First-principles data

Na$_2$TiTeO$_6$ (space group R3) by r2SCANh => V/N 12.2 Å³ per atom
Tb$_4$Ni$_3$Rh (space group Pmm2) by r²SCAN => 300 K resistivity of 8-nm-wide square nanowires from r2SCAN, corrected for spin-orbit interaction where applicable 38.5 micro-ohm cm, electron mean free time in the Drude model at 300 K 9.0 fs, phonon contribution to the resistivity at 77 K from Ziman's formula with the r2SCAN functional and any spin-orbit coupling (SOC) correction 7.77 micro-ohm cm, unscreened plasma frequency ω$_p$ from the r²SCAN functional 3.79 eV, d ln ρ$_e$-ph/dT at T = 300 K (r2SCAN, SOC-corrected where applicable) 0.345 % per K, resistivity along the most resistive direction divided by that along the least resistive (r²SCAN, any spin-orbit correction included) 2.40
MgCr2S4 (space group Fd-3m) by r2SCANh => computed E$_g$ 2.40 eV
V$_2$B (space group I4/m) by r²SCAN => incompressibility 252 GPa
Ba2YReO6 (space group Fm-3m) by r²SCAN => ρ 7.27 g/cm³, signed distance to the hull of all other phases (positive above) -25 meV/atom, energy of cohesion 6.18 eV per atom, D(E$_F$) 0.40 per eV per atom
(1-10)-oriented Ge$_7$Si$_{25}$ surface (space group P1) by r²SCAN => specific surface energy 1.45 J/m²
orthorhombic zinc tin nitride (space group Pna2$_1$), temperature: 300 by Boltzmann equation in PET-MAD, on a structure that the potential relaxed and DFT didn't => coherence (tunnelling) conductivity normalised to total κ$_L$ at 300 K (BTE, MLIP force constants) 0.54 %, τ$_{4ph}$⁻¹/τ$_{tot}$⁻¹ for heat-carrying phonons at T = 300 K (machine-learned potential, Boltzmann equation) 5.7 %, thermal-conductivity-weighted median phonon mean free path at 300 K from the BTE with a machine-learning interatomic potential 258.6 nm, MLIP lattice thermal conductivity in the a direction at 300 K from the phonon BTE 48.67 W/(m K), κ$_{lat}$ along the b axis at 300 K from the phonon Boltzmann equation with a machine-learned potential 44.05 W/(m K), phonon thermal conductivity along the c axis at 300 K from the BTE with an ML potential 51.43 W/(m K)
(013)-oriented K$_3$In$_4$Bi$_4$ surface (space group Immm) by r2SCAN+rVV10 => specific surface energy 0.41 J/m²
Ga2MoO6 (space group P42/mnm) by r2SCAN+rVV10 => elastic shear modulus 103 GPa, Young's modulus (Y) 268 GPa
Cs$_2$HgInBr$_6$ (space group Fm-3m) by r2SCAN+rVV10 => elastic shear modulus 11 GPa, Young's modulus (Y) 30 GPa
TlFeMo$_2$O$_8$ (space group P-3m1) by HSE (remark: the magnetic order is undecided) => magnetic moment 0.00 μB/atom
Mg3TeO6 (space group R-3), (01-12) surface by r²SCAN => specific surface energy 1.35 J/m²
Ca$_2$AsI (space group R-3m) by HSE => computed E$_g$ 2.18 eV
Tc$_2$MnSi (space group Fm-3m) by r²SCAN => E$_{form}$ -0.42 eV per atom
SbO$_2$(OH) (space group Fdd2) by HSE => computed minimum vertical gap between the valence and conduction bands 3.16 eV, computed SOC-corrected band gap 3.17 eV
chalcopyrite ZnGeSb$_2$ (space group I-42d) by GGA-PBEsol => elastic shear modulus 28 GPa, Young's modulus (Y) 72 GPa
ZnAlAsSe (space group R3m) by HSE => V/N 23.0 Å³ per atom
ordered Ga$_{0.2}$Al$_{0.8}$Sb (space group Imm2) by Boltzmann equation in r2SCAN => wave-like tunneling fraction of the lattice thermal conductivity at 300 K from the Boltzmann transport equation with r2SCAN 0.43 %, lattice thermal conductivity anisotropy ratio κ$_{max}$/κ$_{min}$ at 300 K (BTE, r2SCAN) 1.32, smallest eigenvalue of the κ$_L$ tensor at 300 K (r2SCAN-BTE) 32.84 W/(m K), mean relative phonon linewidth at 300 K (r2SCAN) 0.3 %, average κ$_L$ at 300 K (BTE, r2SCAN) 37.95 W/(m K)
BiSc3S6 (space group P21/m), (20-1) surface by r2SCAN+rVV10 => specific surface energy 0.62 J/m²
chalcopyrite copper aluminum telluride by r²SCAN => highest principal lattice thermal conductivity (LTC) at 300 K from an r2SCAN phonon BTE calculation 9.80 W/(m K)
Zn$_2$Sn$_2$AsP$_3$ (space group C2) by HSE => 300 K lattice thermal conductivity (LTC) along a from the Peierls–Boltzmann equation using HSE06 26.75 W/(m K), HSE06-BTE κ$_l$ ∥ b at 300 K 23.41 W/(m K), c-axis lattice thermal conductivity at 300 K from the Boltzmann transport equation with HSE06 26.26 W/(m K), cutoff MFP giving half of the total lattice thermal conductivity at 300 K by the BTE with the HSE06 hybrid functional 538.5 nm, average isotopically pure lattice thermal conductivity at 300 K (BTE, HSE06) 27.11 W/(m K), HSE06-BTE ratio of four-phonon to total scattering for heat-conducting modes at T = 300 K 10.0 %; vs expt.: ZnSnP1.5As0.5 (alloy, I-42d): thermal conductivity 2.2 W/(m K) (300 K, flash thermal diffusivity)
CdBeTe$_2$ (space group I-42d) by phonons at Γ and the response to a field (r2SCAN) => ε$_s$ (AMSET input) 10.0, effective polar phonon energy 23 meV
NiOsO$_4$ (space group Cmmm) by r²SCAN => maximum atomic magnetic moment μ$_{max}$ 1.43 μ_B, magnetisation μ$_{0M}$ 0.18 T, magnitude of the spin polarization at the Fermi level 32 %, E(lowest non-FM order) − E(FM) 28 meV per magnetic atom
AgBi$_2$Se$_3$Cl (space group C2/m), temperature: 900, bands: hse06, carriers: electrons, doping: 19 by perturbation theory (r2SCAN) => ε$_∞$ (AMSET input) 12.0
SrCa(O2)2 (space group C2), gap: HSE06, wavelength: 589, thickness: 500 by r2SCAN with independent particles and HSE06's gap, at 589 nm => refractive index at 589 nm (for photon energies below the direct gap) 1.746, birefringence at 589 nm (if below the direct band gap) 0.188
Li2Ga7 (space group Cm) by G0W0 with spin-orbit coupling => computed E$_g$ 0.29 eV
TiCu3Zn (space group Cmcm) by r²SCAN => elastic shear modulus 49 GPa, Young's modulus (Y) 133 GPa
Nb$_3$N$_2$ (space group Immm) by rev-vdW-DF2 => computed E$_g$ 0.00 eV
(010)-oriented CaLaCoNbO$_6$ surface (space group Pc) by r²SCAN => ionization potential (IP) 5.01 eV
NaGdTiO$_4$ (space group Pbcm) by HSE => computed minimum vertical gap between the valence and conduction bands 4.23 eV, computed SOC-corrected band gap 4.21 eV
CuTaO$_3$ (space group C2/m) by perturbation theory (r2SCAN+U) => ε$_∞$ (AMSET input) 4.6
Zr2Ta2C3 (space group C2/m) by r²SCAN => ρ 10.21 g/cm³, signed distance to the hull of all other phases (positive above) 28 meV/atom, energy of cohesion 8.01 eV per atom, D(E$_F$) 0.31 per eV per atom